crystal, symmetry, measured, method, mean atomic volume [A^3/atom]
La3YN4, I-43m, -, r2SCAN, 17.6
ordered AgIn₀.₅Al₀.₅O₂, P3̄m1, -, HSE06, 12.9
PbPtTi₆, P4̄m2, -, r2SCAN, 17.1
Si3O6I, C2/m, -, r2SCAN, 19.9
Sc₄MgLi₂Ge₂Si₆O₂₄, P1̄, -, PBE0, 12.0
Lu₃Ca₂N₄, R3̄m, -, PBEsol, 15.9
In2GaAlSiTe4, P1, -, r2SCAN+rVV10, 31.3
TaMo8Fe, P4mm, -, r2SCAN, 15.5
Ba2PbTiO6, P4mm, -, r2SCAN, 14.4
Mg2CuGa4, P4/mmm, -, r2SCAN, 17.1
CaC₇, Cmmm, -, r2SCAN, 10.5
PbAs₂O₆, P3̄1m, -, HSE06, 12.7
potassium hexafluoroosmate(V) (KOsF₆), R3̄, volume = 15.14 Å³/atom (diffraction), PBE0, 16.1
half-Heusler CuMgSb, -, volume = 19.55 Å³/atom (diffraction), r2SCAN+rVV10, 19.5
lithium magnesium orthosilicate (Li₂MgSiO₄), I4̄, Li2MgSiO4 (P21/c): volume = 10.51 Å³/atom (diffraction), r2SCAN, 10.3
PtLaCa, P4/mmm, -, r2SCAN, 33.3
NaAu3Ga4S8, Pbam, -, r2SCANh, 22.3
Ti₃LiS₄, P3̄m1, -, r2SCAN, 15.4
Na3Cu3SeS2, Cmcm, -, r2SCAN+rVV10, 21.9
Nb₃TaCu₂O₁₁, C2/c, -, r2SCAN+U, 12.4
Pt₂Cu₃O₅, P4₂/m, -, r2SCAN+U, 11.6
antiperovskite ZnNi₃C, -, -, r2SCAN, 10.4
GaBe₂LiSe₄, I4̄, -, r2SCAN+rVV10, 19.5
GaZn, I4₁md, -, r2SCAN, 16.4
CuAu-type copper indium ditelluride, -, CuInTe2 (I-42d): volume = 29.33 Å³/atom (diffraction), r2SCAN, 30.4
Co₅Ta₂Ti₃Li₃Ge₅, C2, -, r2SCAN+rVV10, 13.0
TiCu₂K₂S₄, P4₂/mcm, -, r2SCAN+rVV10, 21.4
Ba₂OSe, P3₁21, -, r2SCAN+rVV10, 33.0
InNb2O4F2, I41/amd, -, r2SCAN, 16.5
MoBe4C3, P63/mmc, -, r2SCAN, 7.5
ZrRbCsTe₃, P2₁/c, -, r2SCAN, 44.5
AlYB₄, Pbam, -, r2SCAN+rVV10, 10.2